1. Re₅V₄ in I4/mmm: PET-OMat-S (machine-learned potential) bulk modulus B 275 GPa
2. Pb₅Se₅Te in C2/m: HSE (remark: doubtful: it includes the strain energy of another functional's geometry) heat of formation -0.4 eV/atom
3. Mg₅Sn₃ in P4/mmm: AM05 (remark: doubtful: it includes the strain energy of another functional's geometry) heat of formation -0.1 eV/atom
4. C₆H₈Br₄Hg₂N₂ in P-1: r2SCAN+D4 directionally averaged hole effective mass (harmonic mean) 1.206 mₑ
5. C₁₆H₈Br₂As₂O₂ in P2₁/c: LDA (remark: doubtful: the cells may differ in a second way, such as a distortion that only some of them made, so their differences needn't come from the stated change) average electron effective mass 4.14 mₑ
6. CdF₃Na in Pm-3m: r2SCAN+rVV10 average electron effective mass 0.49 mₑ
7. BiCaIn₂ in P4/mmm: r²SCAN bulk modulus B 38 GPa
8. Co₂Lu₃Zn in P4/mmm: HISS (remark: doubtful) atomic volume 20 A^3/atom
9. Fe2PtNi5 in Cmmm, +1.5% biaxial strain in the (001) plane: LDA net magnetic moment μ 1.1 μ_B/atom
10. BiSbTl₂ in Ima2: r²SCAN D(E) averaged from about 0.4 eV below to about 0.4 eV above EF 0.184 states/eV per atom, configurational energy (P-4m2 ordering taken as zero) 0.321 meV/atom
11. InAlP2 in P-4m2: r2SCAN+D3(BJ) directionally averaged hole effective mass (harmonic mean) 0.286 mₑ
12. B5AlN4P2 in R3: r2SCANh theoretical minimum vertical band gap 3.569 eV
13. Hg₂MgTe₆Zn₃ in P3m1: GW (G0W0@r2SCAN) theoretical bandgap energy 1.2 eV
14. L12 Co₃V: LDA (remark: doubtful: it includes the strain energy of another functional's geometry) heat of formation -0.3 eV/atom
15. AlCaIrTi in P4/nmm, -1.5% biaxial strain in (110), no Poisson relaxation: SCAN+rVV10 (remark: doubtful: the average over energy may be far from the value at the Fermi level itself, and can even change the other way) D(E) averaged from about 0.2 eV below to about 0.2 eV above EF 0.316 states/eV per atom
16. wolframite-type O₄ScTa, uniaxial strain ε = +1.2% along [010]: SCAN (remark: doubtful) average electron effective mass 1.63 mₑ
17. MgAl in C2/m: PET-OMat-S (machine-learned potential) atomic volume 19 A^3/atom
18. Na₂Se₄SiZn in I-42m: r²SCAN atomic volume 26 A^3/atom
19. MoNi₈V in P4/m, uniaxial strain ε = +0.8% along [100]: GGA-PBEsol atomic volume 11 A^3/atom
20. FeNi9Zn2 in P4/mmm, at 7.5 GPa: r²SCAN relative volume variation -3.468 %
21. C₂₀H₂₀AsF₆O₄S₁₂ in P-1, external pressure of 3 GPa: rVV10 lattice constant a 5.229 Å, cell length b 8.993 Å, c-axis lattice parameter 15.55 Å, crystallographic density Dx 2.266 g cm⁻³, avg. NN distance rNN 1.350 Å, smallest first-neighbour distance of hydrogen 1.089 Å; vs expt.: C20H20AsF6O4S12 (P-1): a = 5.752, b = 9.428, c = 15.874 Å (single crystal, 293 K, single-crystal X-ray diffraction, on the paper's own axes)
22. C₆H₈O₄ in P1: LDA directionally averaged hole effective mass (harmonic mean) 4.537 mₑ
23. CrIr₃ in P6₃/mmc, under uniaxial strain of +2.25% in the [0001] direction, other dimensions fixed: MVS D(E) averaged from about 0.2 eV below to about 0.2 eV above EF 0.833 states/eV per atom, spin polarization around the Fermi energy 26.63 %, maximum spin magnetic moment on a single atom 2.512 Bohr magnetons
24. Al₄Pt₃Ru in P4/mmm: GGA-PBEsol bulk modulus B 210 GPa